1. ZnLiRbS2 (No. 15): PBEsol+D3(BJ) average volume per atom 20.8 Å^3/atom
2. wolframite-type NiMoO4 (P2/c), -1% biaxial strain in the (001) plane: DFT-r2SCAN (remark: not the ground state) average volume per atom 10.4 Å^3/atom
3. In5P2As3 (Cm), at 6 GPa: MACE-MPA-0 (machine-learned potential) average volume per atom 26.0 Å^3/atom
4. InGa2AsSb2 (No. 44), +4.5% [001] uniaxial strain: N12 average volume per atom 29.0 Å^3/atom
5. ZnCoRuTa (No. 216): PET-OMat-S (machine-learned potential) average volume per atom 13.9 Å^3/atom
6. TiPtAuCu (I-4m2): DFT-HSE06 average volume per atom 14.8 Å^3/atom
7. Ag8Cr (No. 139): DFT-HSE06 average volume per atom 17.7 Å^3/atom
8. TiMgF6 (No. 148): revPBE0+SOC average volume per atom 14.6 Å^3/atom
9. Zn5MgSe2Te4 (No. 156): DFT-PBEsol average volume per atom 26.8 Å^3/atom
10. Al2MgCa2Se6 (No. 1): DFT-PBEsol average volume per atom 29.1 Å^3/atom
11. BaSrMoWO8 (I-4m2): PET-MAD-S 1.6 (machine-learned potential) average volume per atom 18.0 Å^3/atom
12. NiPt5 (No. 38): DFT-PBEsol average volume per atom 14.5 Å^3/atom
13. GaCd2AgS4 (No. 31): r²SCAN+D4 average volume per atom 23.2 Å^3/atom; vs experimental value: volume = 23.30 Å³/atom (293 K, diffraction)
14. Ta4AlGe (I422): DFT-HSE06 average volume per atom 16.8 Å^3/atom
15. tetragonal scheelite NbLuO4: DFT-r2SCAN average volume per atom 11.9 Å^3/atom
16. SrAu5Zn (I-4m2): PET-OMat-S (machine-learned potential) average volume per atom 20.2 Å^3/atom